[PBE] LaSH(100) surface (P4/nmm, #129), 12.2 Å film: theoretical electronic band gap = 0.78 eV
[HSE06] Cs2LiAgCl4 (P4mm): theoretical electronic band gap = 4.03 eV
[GW (G0W0@PBE)] scandium aluminum nitride (Sc2AlN3) (Cmc2_1, #36): theoretical electronic band gap = 1.99 eV
[LDA (VWN)] BN (P-6m2), sheet, 1 layer: theoretical electronic band gap = 4.55 eV [experiment: BN (P-6m2): optical gap 6.1 eV (film, 1 layer, 10 K, deep-UV reflectance and photoluminescence)]
[HSE06@PBE] InGa2Al2Sb4As (Cm, #8): theoretical electronic band gap = 0.61 eV
[PBEsol] SrPtIn2 (Cmcm), (001) surface, 3.9 Å film: theoretical electronic band gap = 0.00 eV
[HSE06@PBE] Mo2S3Se (Pm), sheet, 1 layer: theoretical electronic band gap = 2.12 eV [experiment: Mo2S3Se (alloy, P63/mmc): optical gap 1.79 eV (1 layer, photoluminescence)]
[PBE+D3(BJ)] HfNbSe4 (P2/m), sheet, 3 layers: theoretical electronic band gap = 0.00 eV